## Al2BiNi4Sb (space group Pm)
DFT (LDA) results
shortest Ni nearest-neighbour distance: 2.379 Å
longest Ni bond length in the first coordination shell: 3.059 Å

## Pt3Ru5 (space group Pmm2), +1% uniaxial strain along [100]
DFT-PBE results
mean atomic volume: 14.5 A^3/atom

## Eu2Ge5Hg2Rh (space group Ibam)
PBE+U results
E_f: -0.35 eV per atom

## Pb2Sc2Te5 (space group Cm)
DFT-PBEsol results
mean atomic volume: 31.5 A^3/atom

## CN2Nb3Ta (space group I4mm), at 6 GPa
DFT (LDA) results
density of states within about 0.2 eV of the Fermi energy: 0.457 states/eV per atom

## Sb4SeTe5, free-standing 2D crystal, +2% biaxial strain in its plane
PET-MAD-S 1.6 (machine-learned potential) results
remark: without LO-TO splitting
highest Γ-point phonon frequency: 178 cm^-1

## B2 AlSc, +4.5% biaxial strain in the (111) plane
DFT-r2SCAN results
minimum optical phonon frequency ω_min at the Γ point (imaginary modes negative): 238.5 cm^-1

## Pb4SSe2Te (space group R3m), +1% biaxial strain in the (0001) plane
PET-OMat-S (machine-learned potential) results
strain energy: 1.094 meV/atom
direction-averaged in-plane stress σip (positive for tension): 0.562 GPa

## BiCl2CuO (space group Cmcm)
r2SCAN+D3(BJ) results
mean atomic volume: 18.7 A^3/atom

## AlBi2FeO6 (space group R3), +0.75% biaxial strain in the (0001) plane
MACE-MPA-0 (machine-learned potential) results
mean atomic volume: 12.5 A^3/atom

## Ge3Sn (space group P-4m2), +2% biaxial strain in the (100) plane, other dimensions held
rSCAN results
density of states within about 0.2 eV of the Fermi energy: 0.043 states/eV per atom
strain energy: 9.428 meV/atom
direction-averaged in-plane stress σip (positive for tension): 2.779 GPa

## ε-Ag2V4O11 (space group C2/m)
DFT-PBE results
unit cell dimension a: 15.60 Å
length of lattice vector b: 3.556 Å
lattice constant c: 9.573 Å
theoretical density: 4.645 g cm⁻³
mean nearest-neighbour distance: 1.793 Å
∠(a, c) of the conventional cell: 126.7 degrees
experimental value: a = 15.48, b = 3.582, c = 9.537 Å (on the paper's own axes)

## Ti2IrCu (space group P4/mmm)
PET-OMat-S (machine-learned potential) results
bulk modulus B: 169 GPa

## AlB4Ir4Zn (space group C2/m)
PET-MAD-S 1.6 (machine-learned potential) results
remark: doubtful: it relaxed to a cell whose proportions differ from the given one's by over 8%
E_f: -0.43 eV per atom

## In4S3Se3 (space group R32), -3.6% biaxial strain in the (10-10) plane
PET-MAD-S 1.6 (machine-learned potential) results
minimum optical phonon frequency ω_min at the Γ point (imaginary modes negative): 50.23 cm^-1

## Ge7Sn (space group Amm2)
DFT-r2SCAN results
E_f: 0.13 eV per atom

## N2SiZn (space group P3m1)
WC results
computed energy gap: 0.69 eV

## Nb2Se8TiV (space group C2/m), +1.5% biaxial strain in the (001) plane, other dimensions held
DFT-PBEsol results
magnetization M: 0.18 μB/atom

## Mo3Al (space group Immm), +3% shear strain between [010] and [001]
PET-OMAD-S (machine-learned potential) results
strain energy: 2.463 meV/atom
shearing stress: 1.750 GPa

## AlO3Sc (space group R3c)
DFT-PBE results
theoretical density: 3.963 g cm⁻³
mean nearest-neighbour distance: 1.928 Å
unit cell dimension a: 5.111 Å
lattice constant c: 13.32 Å
average of the 6 shortest interatomic distances from the Al site: 1.943 Å
experimental value: AlO3Sc (perovskite, Pnma): density 4.28 g/cm³

## Al2As4In3Sb (space group Cm)
PET-OMAD-S (machine-learned potential) results
E_f: -0.23 eV per atom

## Cr2Hf2N5Zr (space group R3m), +1% biaxial strain in the (0001) plane
DFT-PBEsol results
strain perpendicular to the (0001) plane: -0.833 %

## GeSi5 (space group Imm2), at 6 GPa
Tersoff (force field) results
remark: without LO-TO splitting
highest Γ-point phonon frequency: 573 cm^-1

## BaTe3 (space group P-421m), +1.2% uniaxial strain along [100]
DFT-PBEsol results
remark: doubtful
shortest Te nearest-neighbour distance: 2.997 Å

## Cu2Fe12Gd2Mn3 (space group R-3m)
PBE+U results
mean atomic volume: 13.3 A^3/atom

## PbSSeSn (space group P4/mmm), +2% uniaxial strain along [110], other dimensions held
DFT (LDA) results
strain energy: 4.497 meV/atom
uniaxial stress (tension positive): 2.797 GPa

## Hf3N7RuZr3 (space group I4mm)
PET-OMAD-S (machine-learned potential) results
G_VRH: 142.2 GPa
Hill-averaged Young's modulus: 358.7 GPa
C11: 440.5 GPa
C12: 210.2 GPa
C13: 108.7 GPa
C33: 520.9 GPa

## SbTeTh (space group P4/nmm), +2% biaxial strain in the (100) plane
DFT-PBEsol results
computed energy gap: 0.00 eV

## ReS2Se2Sn (space group P3m1)
DFT-r2SCAN results
computed energy gap: 0.00 eV

## GeTi (space group Fm-3m)
optB88-vdW results
density of states within about 0.2 eV of the Fermi energy: 0.291 states/eV per atom
mean carrier speed at the Fermi energy: 3.714 10⁵ m/s

## AgAuMg2 (space group Fm-3m), +1.5% biaxial strain in the (111) plane
DFT (LDA) results
density of states within about 0.2 eV of the Fermi energy: 0.264 states/eV per atom
mean carrier speed at the Fermi energy: 12.78 10⁵ m/s
direction-averaged in-plane stress σip (positive for tension): 2.660 GPa

## GaAl2P2N (space group Imm2)
vdW-DF results
electron band mass: 0.20 m_e